{"formula": "ordered HgSe0.8Te0.2", "sg": "I-4m2, tetragonal", "xc": "PBEsol+D3(BJ)", "atomic volume [Å³ per atom]": 29.1}
{"formula": "ScBiO3", "sg": "R3c, rhombohedral", "case": "-0.5% biaxial strain in the (0001) plane", "xc": "PET-MAD-S 1.6 (machine-learned potential)", "atomic volume [Å³ per atom]": 13.6, "expt.": "unstrained ScBiO3 (C2): volume 13.73 Å³/atom (diffraction)"}
{"formula": "NbYBa2O6", "sg": "Fm-3m, cubic", "case": "-1% biaxial strain in the (111) plane", "xc": "LAK", "atomic volume [Å³ per atom]": 15.5, "expt.": "unstrained NbYBa2O6 (Fm-3m): volume 14.99 Å³/atom (diffraction)"}
{"formula": "ScLuO2I2", "sg": "P4mm, tetragonal", "xc": "optB88-vdW", "atomic volume [Å³ per atom]": 22.1}
{"formula": "ErAs", "sg": "F-43m, cubic", "xc": "SevenNet-0 (machine-learned potential)", "atomic volume [Å³ per atom]": 32.7, "expt.": "ErAs (Fm-3m): volume 23.54 Å³/atom (diffraction)"}
{"formula": "SrCs3", "sg": "Pm-3m, cubic", "xc": "r2SCAN", "atomic volume [Å³ per atom]": 98.0}
{"formula": "AlPO4", "sg": "Pnma, orthorhombic", "xc": "PBEsol", "atomic volume [Å³ per atom]": 9.9, "expt.": "AlPO4 (P3221): volume 12.88 Å³/atom (298 K, diffraction)"}
{"formula": "Se", "sg": "P3121, trigonal", "case": "+1% uniaxial strain along [0001]", "xc": "MACE-MPA-0+D3(BJ) (machine-learned potential)", "remark": "doubtful: it relaxed to a cell whose proportions differ from the given one's by over 8%", "atomic volume [Å³ per atom]": 28.7, "expt.": "unstrained Se (P3121): volume 26.10 Å³/atom (diffraction)"}
{"formula": "fluorite-type CuAl2", "xc": "r²SCAN+D4", "atomic volume [Å³ per atom]": 15.5, "expt.": "CuAl2 (I4/mcm): volume 14.96 Å³/atom (diffraction)"}
{"formula": "ZrFe2SrO6", "sg": "P4/mmm, tetragonal", "case": "at 12 GPa", "xc": "rigid-ion Morse (force field)", "atomic volume [Å³ per atom]": 10.5}
{"formula": "NiAs-type CrTe", "xc": "PBEsol", "atomic volume [Å³ per atom]": 21.0, "expt.": "volume 21.31 Å³/atom (diffraction)"}
{"formula": "CrMo2TaN4", "sg": "P3m1, trigonal", "case": "at 6 GPa", "xc": "LDA", "remark": "doubtful", "atomic volume [Å³ per atom]": 9.3}
{"formula": "Cd4SeTe3", "sg": "Pmm2", "xc": "r²SCAN+D3(BJ)", "atomic volume [Å³ per atom]": 33.0}
{"formula": "α-CrSr2O4", "sg": "I4/mmm, tetragonal", "xc": "PBEsol", "atomic volume [Å³ per atom]": 12.6, "expt.": "CrSr2O4 (Pna21): volume 14.80 Å³/atom (diffraction)"}
{"formula": "CaPbTi2O6", "sg": "I4mm", "xc": "MACE-MPA-0 (machine-learned potential)", "atomic volume [Å³ per atom]": 13.6}
{"formula": "GaTlZnO4", "sg": "R3m, rhombohedral", "xc": "PET-OMAD-S (machine-learned potential)", "atomic volume [Å³ per atom]": 12.3}
{"formula": "Al3Ni9C", "sg": "P4/mmm, tetragonal", "xc": "PET-OMat-S (machine-learned potential)", "atomic volume [Å³ per atom]": 11.0}
{"formula": "AlGa6P3As4", "sg": "R3m, rhombohedral", "case": "-1% biaxial strain in the (0001) plane", "xc": "PBEsol", "atomic volume [Å³ per atom]": 21.2}
{"formula": "ordered ZrGe0.5Si0.5O4", "sg": "I-4, tetragonal", "case": "+1.6% uniaxial strain along [100]", "xc": "PBE", "atomic volume [Å³ per atom]": 10.5}
{"formula": "W4AlC3", "sg": "P63/mmc", "xc": "MACE-MPA-0 (machine-learned potential)", "atomic volume [Å³ per atom]": 11.7}
{"formula": "IrRu3", "sg": "Pmm2, orthorhombic", "case": "+1.5% biaxial strain in the (010) plane", "xc": "r2SCAN", "atomic volume [Å³ per atom]": 14.0}
{"formula": "Zn3Cs2N2O", "sg": "P6/mmm, hexagonal", "xc": "PBE", "atomic volume [Å³ per atom]": 30.5}
{"formula": "ordered Y3In0.5Al0.5N4", "sg": "P-42m, tetragonal", "xc": "PBEsol", "atomic volume [Å³ per atom]": 16.5}
{"formula": "ReMoS2Se2", "sg": "P-6m2, hexagonal", "case": "+0.5% biaxial strain in the (0001) plane", "xc": "r²SCAN+D3(BJ)", "atomic volume [Å³ per atom]": 18.8}